LiInCo4Se8 in F-43m; r²SCAN; formation energy from the elements -0.50 eV per atom
scheelite SrWO4; GGA-PBEsol; formation energy from the elements -2.70 eV per atom; vs expt.: formation enthalpy = -2.832 eV/atom (298 K, Barin's thermochemical tables)
YFeO3 in Pm-3m; GGA-PBE; formation energy from the elements -2.19 eV per atom
HfZr2N3 in P-3m1; GGA-PBE; formation energy from the elements -1.72 eV per atom
In3Al5As8 in P3m1; r²SCAN; formation energy from the elements -0.51 eV per atom
InVP2Br2 in P-6m2; MACE-MPA-0 (machine-learned potential) (remark: doubtful: it includes the strain energy of another functional's geometry); formation energy from the elements -0.32 eV per atom
IrCo3Si4 in R3; SevenNet-0 (machine-learned potential); formation energy from the elements -0.61 eV per atom
Nb2W3 in Fmmm; rev-vdW-DF2 (remark: doubtful: it includes the strain energy of another functional's geometry); formation energy from the elements -0.06 eV per atom
ZnHfO3 in R3c; GGA-PBEsol (remark: doubtful); formation energy from the elements -2.71 eV per atom
SrCaTiMnO6 in Pmmm; GGA-PBEsol; formation energy from the elements -2.82 eV per atom
PbSnTe2 in P4/mmm; r²SCAN; formation energy from the elements -0.38 eV per atom
WReS2Te2 in P-6m2; LDA (remark: doubtful: it includes the strain energy of another functional's geometry); formation energy from the elements -0.36 eV per atom